Computed values

Within r2SCAN+rVV10, B$_\text{C}$ in triclinic Si$_7$C (P$\bar{1}$) (1 of 4 replaced) is found to have a substitution energy of -0.69 eV.
trigonal HfMoCN (P3m1) was studied in PBE, where its volume equals 11.3 Å³ per atom.
Within HSE06@PBE, a (11$\bar{2}$0)-oriented film of LaLuO$_3$ (roughly 8 angstroms thick, using the ordered phase's crystallographic axes, outermost lanthanum atoms replaced by yttrium) is found to have an electron affinity of 1.54 eV.
rhombohedral GeSb$_2$Se$_2$Te$_2$ (R3m) was studied in PBEsol (remark: doubtful: the gap is so narrow that the bands may be inverted), where its hole mass (harmonic mean over directions) equals 0.793 m_e.
Within PBE, the (100) surface of LiBeAs (P4/nmm) (14.9 Å film) is found to have an ionization potential of 4.12 eV.
the monoclinic La$_2$ScInO$_6$ (010) surface (P2$_1$/c) (11.7 Å thick) was studied in r2SCAN+rVV10 (remark: doubtful: it includes the strain energy of another functional's geometry), where its surface energy equals 1.41 J/m².
Within PBE, Bi$_\text{Ge}$ in A15 Nb$_3$Ge (dopant: Bi, 25%) (remark: doubtful) is found to have a density of states within about 0.4 eV of the Fermi level of 0.906 states/eV per atom.
Within PBE, the rhombohedral In$_3$Al$_2$P$_3$As$_2$ (11$\bar{2}$0) surface (R3m) (6.2 Å thick) is found to have a mean distance to the nearest neighbour of 2.481 Å, a distance between the film's outermost nuclei of 4.976 Å and a shortest distance between two atoms of 2.332 Å.
Within PBE0@PBE, the monoclinic HfZrO$_4$ (100) surface (P2$_1$) (15.3 Å thick) is found to have a calculated band gap of 6.09 eV.
H$_\text{C}$ in cubic Si$_4$GeC$_3$ (P$\bar{4}$3m) (dopant: H, 16.7%) was studied in r²SCAN, where its density of states within about 0.4 eV of the Fermi level equals 0.116 states/eV per atom.
zinc-blende GaN was studied in BLYP, where its energy of formation equals -0.52 eV per atom. When GaN (P63mc) is measured, the formation enthalpy is -130 kJ/mol (a quantity whose measured values have been debated).
Within r2SCAN+rVV10, the rock-salt ZrN (001) surface (11.4 Å thick) (remark: doubtful: it includes the strain energy of another functional's geometry) is found to have a surface energy of 1.84 J/m².